First-principles data

monoclinic Ag6ZnGa2 in C2/m, no. 12 by r2SCAN => calculated Eg 0.00 eV
vacancy-ordered double perovskite cesium tellurium bromide by HSE06 => calculated Eg 2.51 eV; vs measured: optical gap 2.2 eV (optical)
triclinic C24H18N4O6PdS2 in P-1, no. 2 by HSE06 => calculated Eg 4.29 eV
trigonal SrAl2Sn2 in P-3m1, no. 164 by HSE06 => calculated Eg 0.00 eV
KFeNbSe3 in P21/m by HSE06 => calculated Eg 0.68 eV
monoclinic NaAg5Cl6 in C2/m, no. 12 by HSE06 => calculated Eg 2.77 eV
orthorhombic TlCdZrF7 in Cmcm, no. 63 by HSE06 => calculated Eg 6.40 eV
Cu2Sb2S5 in C2/m by r2SCAN+rVV10 => calculated Eg 0.00 eV